First-principles data

We ran r²SCAN+SOC on the (100) LaYBi surface [P4/nmm] (6.9 Å film) (remark: doubtful: it includes the strain energy of another functional's geometry) and found that its surface energy per unit area is 0.95 J m-2.

We ran r²SCAN+D3(BJ) on Ti2Pt2S6TeSe [P1] and found that its mean Te–neighbor distance (3 nearest neighbors) is 2.699 Å.

When the (001) Pt3AgCu8 surface [C2/m] (12.8 Å film) is calculated with r²SCAN (remark: doubtful: the cells may differ in a second way, such as a distortion that only some of them made, so their differences needn't come from the stated change), the film thickness (nucleus to nucleus) is 11.03 Å and the smallest interatomic separation is 2.508 Å.

We ran r²SCAN on ScAuZnAl [F-43m] and found that its a is 6.459 Å, its ρ_calc is 8.242 g/cm3, its mean NN distance is 2.797 Å and its smallest interatomic separation is 2.797 Å.

When the (100) Sc5Sb4S surface [I4/mmm] (6.0 Å film) is calculated with PBEsol, the surface energy per unit area is 1.16 J m-2.

We ran r²SCAN on the (001) Zr2RhNi6 surface [C2/m] (12.0 Å film) and found that its calculated band-gap energy is 0.00 eV.

We ran PBEsol on the (110) surface of ErAg2In [Fm-3m] (4.9 Å film) and found that its vacuum work function is 3.32 eV.

We ran PBEsol on VO2 [Cmcm] and found that its cell volume per atom is 11.5 Å3/atom. In the lab, VO2 (P21/c) shows a volume of 9.79 Å³/atom (diffraction).

We ran r²SCAN on ZnAl2SeTe3 [P1] and found that its bulk modulus B is 37 GPa.

When a two-dimensional (2D) nanosheet of CaTlTeI [R3m] (2 layers) is calculated with r²SCAN+rVV10, the calculated E_g (direct) is 1.130 eV.

When a (110) film of Nb4Mo (about 10 Å thick ({310} on the underlying cubic axes), with W for the outermost Nb) is calculated with HSE06, the calculated band-gap energy is 0.00 eV.

We ran HSE06 on the point defect Zn_Hg in Hg2Mo2O7 [P2/c] (1 in 8) and found that its substitutional energy is -0.80 eV.

When a (110) film of YScIrZn (about 10 Å thick, with Zr for the outermost Sc) is calculated with r²SCAN, the density of states N(E) averaged over approximately E_F ± 0.2 eV is 0.700 states/eV per atom.

When the point defect Se_i^{0} in YZrPSe [R3m] (28-atom cell) is calculated with PBEsol, the density of states N(E) averaged over approximately E_F ± 0.4 eV is 0.347 states/eV per atom.

We ran r²SCAN on Gd substituting for Ti in CaTi2O4 [Cmcm] (1 in 12) and found that its density of states N(E) averaged over approximately E_F ± 0.4 eV is 0.341 states/eV per atom, its near-E_F spin polarization is 16.68 %, its total magnetic moment per cell is 8.518 μ_B and its max. atomic spin moment m_s is 6.728 μ_B.

We ran PBEsol on FePt3Ni4 [Immm] and found that its cell volume per atom is 12.4 Å3/atom.

When Pt3Pd7 [C2/m] is calculated with EAM (force field) (remark: without LO-TO splitting), the highest optical phonon frequency at Γ is 210 cm^-1.

We ran PBEsol on the (11-20) Zr2Nb2C3 surface [R-3m] (6.4 Å film) and found that its calculated band-gap energy is 0.00 eV.

We ran PBEsol+DMFT on the point defect Zr_Nb in Cr2TaNbC4 [R-3m] (1 in 4) and found that its maximum long-time d-shell magnetic moment in the paramagnetic phase is 1.102 μ_B and its highest instantaneous on-site magnetic moment of the d electrons is 2.154 μ_B.

When V6CrOs4Ru [Imm2] is calculated with r²SCAN+rVV10, the cell volume per atom is 13.2 Å3/atom.

We ran r²SCAN on the (110) Y5Pd4Ga surface [P4/mmm] (7.4 Å film) and found that its surface energy per unit area is 1.15 J m-2.

We ran HISS on Ti3Pd4 [R-3] and found that its density of states N(E) averaged over approximately E_F ± 0.4 eV is 0.505 states/eV per atom.

We ran HSE12s on Ta4Al5 [I4/mmm] and found that its density of states N(E) averaged over approximately E_F ± 0.4 eV is 0.318 states/eV per atom.

We ran r²SCAN+SOC on the (101) TaCu5 surface [P4/mmm] (10.5 Å film) and found that its vacuum work function is 4.50 eV.

We ran PBEsol+SOC on the (100) CuNb2O6 surface [P-1] (3.6 Å film) (remark: not the ground state) and found that its net spin moment is 0.11 μB/atom.

When Mg6RhAg2 [P-3m1] is calculated with PBEsol, the lowest zone-center optical phonon frequency (negative if imaginary) is 59.09 cm^-1.

We ran PBEsol on the (100) NbWMo surface [C2/m] (7.8 Å film) and found that its vacuum work function is 4.06 eV.

When the (010) VW4Si10 surface [Fmmm] (7.8 Å film) is calculated with PBEsol, the surface energy per unit area is 2.70 J m-2.

When Ge5Si9C2 [Pmm2] is calculated with r²SCAN, the a is 3.719 Å, the cell length b is 14.93 Å and the lattice constant c is 5.258 Å.

When a neutral Al vacancy (site 2 of 2) in Zn3Al2Te6 [R3] (33-atom cell) is calculated with r²SCAN, the calculated largest eigenvalue gap in the neighborhood of the Fermi level is 1.794 eV and the calculated HOMO-LUMO gap is 0.000 eV.

We ran HSE06 on the (10-10) HgBi2 surface [P-3m1] (7.8 Å film) (remark: doubtful) and found that its density of states N(E) averaged over approximately E_F ± 0.2 eV is 0.419 states/eV per atom.

We ran PBEsol on the point defect V_B^{0} in PuB2C [R-3m] (24-atom cell) and found that its density of states N(E) averaged over approximately E_F ± 0.4 eV is 1.351 states/eV per atom, its near-E_F spin polarization is 79.70 %, its total magnetic moment per cell is 28.34 μ_B and its max. atomic spin moment m_s is 4.236 μ_B.